Calculations on FePd(CN)2 in No. 166 with r2SCAN yield a volume of 11.6 Å3/atom.
With r2SCAN+rVV10, we obtain for MnO(SeO3) in No. 12 a volume of 10.9 Å3/atom. As measured, MnO(SeO3) (Pnma) has a volume of 13.39 Å³/atom (diffraction).
Calculations on half-Heusler LiGaSi with PBE yield a volume of 16.9 Å3/atom. In the lab, LiGaSi (F-43m) shows a volume of 18.83 Å³/atom (diffraction).
With r2SCAN+U, we obtain for CoO in No. 216 a volume of 11.9 Å3/atom. Experimentally, CoO (Fm-3m) has a volume of 9.68 Å³/atom (diffraction).
Calculations on Ag2TaNbS4 in No. 160 with r2SCAN yield a volume of 18.6 Å3/atom.
With PBE, we obtain for CsCl-type TlI in Pm-3m a volume of 39.3 Å3/atom. As measured, TlI (Pm-3m) has a volume of 36.99 Å³/atom (diffraction).
Calculations on Ba2Be2HfO6 in No. 166 with r2SCAN yield a volume of 13.3 Å3/atom.
With r2SCAN, we obtain for Mg2Pt2Pb in P4/mbm a volume of 18.4 Å3/atom.
With PBE, we obtain for CsSrPS4 in No. 11 a volume of 30.2 Å3/atom.
Calculations on LiGe2N3 in Cmc21 with HSE06 yield a volume of 11.0 Å3/atom.
With r2SCAN+U, we obtain for LiCoNbVO6 in No. 1 a volume of 10.3 Å3/atom.
Calculations on NaLi2Pb in Fm-3m with r2SCAN yield a volume of 21.3 Å3/atom.
Calculations on LiLuGe2O6 in P312 with r2SCAN yield a volume of 10.2 Å3/atom.
Calculations on Ba2AuBi in No. 139 with r2SCAN+rVV10 yield a volume of 35.7 Å3/atom.
Calculations on BaYFe4O7 in No. 1 with r2SCAN+U yield a volume of 13.9 Å3/atom.
Calculations on MnTeO3 in No. 62 with r2SCAN+U yield a volume of 13.1 Å3/atom.
Calculations on Nd2Dy4O9 in Cm with r2SCAN yield a volume of 14.4 Å3/atom.
Calculations on CaBe2Si2 in I4/mmm (no spin) with PBE yield a volume of 15.1 Å3/atom.
With r2SCAN+rVV10, we obtain for TiTa8Te in No. 129 a volume of 18.8 Å3/atom.
Calculations on ScOI in No. 59 with r2SCAN+rVV10 yield a volume of 22.9 Å3/atom.
Calculations on ScMnCo4Al2 in No. 141 with r2SCAN yield a volume of 12.4 Å3/atom.
With r2SCAN+rVV10, we obtain for Eu2CuAlSn2 in No. 156 a volume of 24.4 Å3/atom.
Calculations on CaCdS2 in No. 166 with r2SCAN+rVV10 yield a volume of 21.4 Å3/atom.
With HSE06, we obtain for LaLuO3 in No. 11 a volume of 14.5 Å3/atom.